Simulation summary

| Formula | Symmetry | System | measured | Theory | Calculated band gap [eV] |
|---|---|---|---|---|---|
| CsAuBr₃ perovskite | I4/mmm | - | band gap = 1.6 eV (optical measurement) | HSE06@PBE | 1.30 |
| MnPdTe2 | P-3m1 | (10-10) surface, 7.1 Å film | - | DFT-PBEsol | 0.00 |